DFT results

Compound & Symmetry & System & Theory & Remark & Result & experiment \\
\hline
MnP-type PdSi & Pnma & (010) surface, 6.9 Å film & DFT-LDA & - & work function 4.9 eV & - \\
monoclinic Mo4Se5S3 & Cm & - & PBE+D3(BJ) & - & calculated smallest direct gap 1.337 eV & - \\
SnSi3C4 & P3m1 & (11-20) surface, 8.1 Å film & DFT-LDA & doubtful: it includes the strain energy of another functional's geometry & surface energy 2.4 J/m² & - \\
orthorhombic platinum silicide & - & (100) slab, 8.4-Å-thick slab & r²SCAN & - & surface energy 1.6 J/m² & - \\
monoclinic In3Ga2As3Sb2 & Cm & - & r²SCAN & - & lattice constant a 7.494 Å; lattice constant b 4.327 Å; lattice constant c 17.90 Å & - \\
hexagonal WCr2P3 & P-6m2 & Nb dopant on a Cr site, 1 of 8 replaced & PET-OMat-S (machine-learned potential) & - & substitution energy -0.4 eV & - \\
cubic CaMgRh4O8 & F-43m & - & GGA-PBEsol & doubtful: it includes the strain energy of another functional's geometry & energy of mixing from MgRh2O4 and CaRh2O4 in the Fd-3m structure 14.65 meV/atom & - \\
tetragonal IrMn & P4/mmm & (110) slab, 3.7-Å-thick slab & DFT-LDA & - & magnetic moment 1.6 μB per atom & - \\
trigonal WNbSe2Te2 & P3m1 & Ta dopant on a Nb site, 1 of 4 replaced & r²SCAN+rVV10 & - & density of states within about 0.4 eV of the Fermi level 0.404 states/eV per atom & - \\
trigonal Ge7C & P3m1 & - & GGA-PBEsol & - & lattice constant a 3.822 Å; lattice constant c 12.72 Å & - \\
cotunnite-type calcium hydride & Pnma & (010) slab, 5.3-Å-thick slab & PBE0@PBE & - & electron affinity 0.6 eV & - \\
rhombohedral tantalum(IV) sulfide & R-3m & freestanding sheet, N = 5 layers & optB88-vdW & - & work function 5.3 eV & TaS2 (P63/mmc): work function = 5.6 eV \\
tetragonal PtCu2 & I4/mmm & (001) slab, 9.8-Å-thick slab & GGA-PBEsol & - & density of states within about 0.2 eV of the Fermi level 0.412 states/eV per atom & - \\
tetragonal LaOH & P4/nmm & As dopant on an O site, 1 of 8 replaced & DFT-LDA & doubtful: it includes the strain energy of another functional's geometry & substitution energy 7.4 eV & - \\
tetragonal dititanium nitride & I41/amd & (001) slab, 4.4-Å-thick slab & PET-OMat-S (machine-learned potential) & - & surface energy 1.7 J/m² & - \\
Ga2Al2SiO8 & Cm & - & SevenNet-0+D3(BJ) (machine-learned potential) & - & formation energy -2.6 eV per atom & - \\
PbSn3O4 & Amm2 & - & HSE06@PBE & - & calculated band gap 0.7 eV & - \\
tetragonal InGa2Sb3 & I-4m2 & - & DFT-LDA & - & lattice constant a 4.370 Å; lattice constant c 18.67 Å & - \\
barium chloride & - & (001)-oriented film, roughly 9 Å in thickness, outermost Cl sites occupied by I & optB88-vdW & - & ionization energy 6.6 eV & - \\
LaNbO4 & I41/a & (001) surface, 8.8 Å film & GGA-PBE & - & electron affinity 3.0 eV & - \\
trigonal Zn2SeTe & P3m1 & - & GGA-PBEsol & - & highest zone-centre vibration of the computed cell 214.7 cm⁻¹ & - \\
orthorhombic Sr2Ca2Bi2O & Imm2 & (100) slab, 7.2-Å-thick slab & PET-OMat-S (machine-learned potential) & - & surface energy 0.6 J/m² & - \\
theta-aluminum oxide & - & - & HSE06@PBE & - & calculated smallest direct gap 6.892 eV & Al2O3 (α, R-3c): band gap = 8.8 eV (300 K) \\
O3-sodium chromite & - & - & PBE+U & not the ground state & largest spin moment on one atom 3.015 μB & - \\